{"compound": "Sr₂CdO₃ (strontium cadmium oxide)", "space_group": "P3̄m1", "method": "DD-RSH-CAM", "calculated energy gap [eV]": 4.58}
{"compound": "B2AsN", "space_group": "P-4m2", "method": "PBEsol0", "calculated energy gap [eV]": 1.25}
{"compound": "Zr5TaAu2", "space_group": "P-4m2", "method": "DFT-r2SCAN", "D_calc [g/cm³]": 10.57, "mean distance to the closest neighbouring atom [Å]": 2.783, "lattice parameter a [Å]": 5.450, "c-axis length [Å]": 5.451, "⟨d⟩ from the Ta site to its 2 NNs [Å]": 2.725}
{"compound": "stannite-type CZSiS", "method": "DFT-r2SCAN", "calculated min. direct gap [eV]": 1.653, "measured": "Cu2ZnSiS4 (wurtz-stannite, Pmn21): smallest direct gap = 3.32 eV (300 K)"}
{"compound": "CaAu₄Sb (calcium gold antimonide)", "space_group": "F4̄3m", "method": "DFT-PBEsol", "remark": "without LO-TO splitting", "highest-frequency Γ mode without LO–TO splitting [cm^-1]": 202}
{"compound": "intermetallic Sr₂Al₃Sn", "space_group": "R3̄m", "method": "DFT-PBEsol", "remark": "without LO-TO splitting", "highest-frequency Γ mode without LO–TO splitting [cm^-1]": 283}
{"compound": "GaAl₄P₅ (gallium aluminum phosphide)", "space_group": "R3m", "method": "DFT-PBEsol", "CBM effective mass [m_0]": 0.33}
{"compound": "Ir₂B₃ (iridium boride)", "space_group": "P6₃/mmc", "method": "DFT-r2SCAN", "D_calc [g/cm³]": 13.63, "mean distance to the closest neighbouring atom [Å]": 2.125, "lattice parameter a [Å]": 3.112, "c-axis length [Å]": 12.11, "⟨d⟩ from the Ir site to its 7 NNs [Å]": 2.198}
{"compound": "PbC2O4", "space_group": "C2/c", "system": "on the lattice of SnC2O4", "method": "r2SCAN+rVV10", "calculated energy gap [eV]": 3.26}
{"compound": "BaVPO₆", "space_group": "P312", "method": "r2SCAN+D3(BJ)", "CBM effective mass [m_0]": 1.56}
{"compound": "cubic nitrogen(IV) oxide", "space_group": "Im3̄", "method": "HSE06+D3(BJ)", "calculated energy gap [eV]": 4.68}
{"compound": "CaCu₂SiSe₄", "space_group": "I4̄2m", "method": "DFT-HSE06", "volume per atom [Å³ per atom]": 23.5}
{"compound": "calcium monotelluride", "space_group": "P6₃/mmc", "method": "DFT-PBEsol", "volume per atom [Å³ per atom]": 31.5, "measured": "CaTe (Fm-3m): volume = 31.93 Å³/atom (diffraction)"}
{"compound": "ZnSeSC₂O₆F₆", "space_group": "R3", "method": "r2SCAN+D3(BJ)", "remark": "doubtful", "hole eff. mass (directional harmonic avg.) [m_0]": 2.651}
{"compound": "TaSi₂CGe₂", "space_group": "Imm2", "method": "DFT-PBEsol", "Debye temperature ΘD from the average sound velocity [K]": 296.9}
{"compound": "Rb₂LiAlCl₆ (rubidium lithium aluminum chloride)", "space_group": "Fm3̄m", "method": "MACE-MPA-0 (machine-learned potential)", "enthalpy of formation [eV per atom]": -1.90}
{"compound": "3R-YCuO₂", "system": "[112̄0] axis strained uniaxially by +1%", "method": "DFT-r2SCAN", "volume per atom [Å³ per atom]": 15.4}
{"compound": "Pb₃Sn₃S₂Se₄", "space_group": "P3̄m1", "system": "[11̄00] axis strained uniaxially by +1.5%", "method": "DFT-PBEsol", "volume per atom [Å³ per atom]": 26.5}
{"compound": "intermetallic HfNbIn", "space_group": "I4mm", "method": "DFT-r2SCAN", "density of electronic states g(E) within roughly 0.2 eV on either side of the Fermi level [states/eV per atom]": 1.009, "mean Fermi velocity ⟨vF⟩ [10⁵ m/s]": 2.472, "orientationally averaged unscreened plasma frequency [eV]": 3.253, "free-carrier plasma energy in the ab plane [eV]": 3.520, "ħω_p,c [eV]": 2.638, "orientationally averaged ρλ figure of merit [10⁻¹⁶ Ω m²]": 13.75}
{"compound": "intermetallic MgYScAl", "space_group": "F4̄3m", "method": "DFT-PBEsol", "bulk modulus [GPa]": 62}
{"compound": "Cr₃Mo₂WB₆ (chromium molybdenum tungsten boride)", "space_group": "C2", "method": "MACE-MPA-0 (machine-learned potential)", "remark": "without LO-TO splitting", "highest-frequency Γ mode without LO–TO splitting [cm^-1]": 785}
{"compound": "Y₂Fe₄Si₃Ge", "space_group": "Amm2", "system": "-1.2% biaxial strain parallel to (001)", "method": "DFT-HSE06", "density of electronic states g(E) within roughly 0.2 eV on either side of the Fermi level [states/eV per atom]": 0.381, "energy relative to the unstrained structure [meV/atom]": 4.798, "average in-plane stress (σxx + σyy)/2 (tensile > 0) [GPa]": -4.332}
{"compound": "HgAlSeI", "space_group": "P3m1", "method": "SevenNet-0 (machine-learned potential)", "remark": "doubtful: it relaxed to a cell whose proportions differ from the given one's by over 8%", "volume per atom [Å³ per atom]": 40.3}
{"compound": "GeZr₄S₃Se₇", "space_group": "P3m1", "method": "HSE06+D3(BJ)", "calculated min. direct gap [eV]": 1.198}
{"compound": "magnesium scandium selenide", "space_group": "I4̄2m", "method": "DD-r2SCANH", "calculated energy gap [eV]": 3.77, "measured": "MgSc2Se4 (Fd-3m): optical gap = 2.3 eV (a weak edge, below a stronger one near 2.8 eV, at 295 K, from a Tauc plot of absorption, on a powder)"}
{"compound": "MgTi2O4", "space_group": "Fd-3m", "system": "+2% biaxial strain in the (110) plane", "method": "GFN1-xTB (tight binding)", "remark": "without LO-TO splitting", "highest-frequency Γ mode without LO–TO splitting [cm^-1]": 537}
{"compound": "La2CoRh2Ni", "space_group": "C2/m", "system": "+0.8% uniaxial strain along [010]", "method": "MACE-MPA-0 (machine-learned potential)", "remark": "without LO-TO splitting", "highest-frequency Γ mode without LO–TO splitting [cm^-1]": 207}
{"compound": "intermetallic MnCoNiTl", "space_group": "F4̄3m", "system": "at the lattice parameters of MnCoNiSn", "method": "DFT-r2SCAN", "magnetic moment [μ_B/atom]": 1.35}
{"compound": "YInGa₂N₄ (yttrium indium gallium nitride)", "space_group": "I4̄", "system": "-1.2% biaxial strain parallel to (001)", "method": "DFT-PBEsol", "lowest zone-centre optic mode frequency (negative when imaginary) [cm^-1]": 144.3, "one-third of the trace of the high-frequency dielectric tensor": 6.983, "polarization-averaged long-wavelength refractive index": 2.643}
{"compound": "Li₂BeSnS₄ (lithium beryllium tin sulfide)", "space_group": "I4̄", "method": "PBEsol+D3", "CBM effective mass [m_0]": 0.42}
{"compound": "intermetallic AgLaCuGa₂", "space_group": "I4̄m2", "method": "MACE-MPA-0 (machine-learned potential)", "C44 [GPa]": 30.06, "Voigt-Reuss-Hill Poisson ratio ν_VRH": 0.342, "aggregate compressional wave velocity VP [km s⁻¹]": 3.745, "isotropic aggregate VS [km s⁻¹]": 1.833, "Debye temperature ΘD from the average sound velocity [K]": 224.6}
{"compound": "intermetallic HfVSn", "space_group": "I4/mmm", "method": "PET-MAD-S 1.6 (machine-learned potential)", "remark": "without LO-TO splitting", "highest-frequency Γ mode without LO–TO splitting [cm^-1]": 274}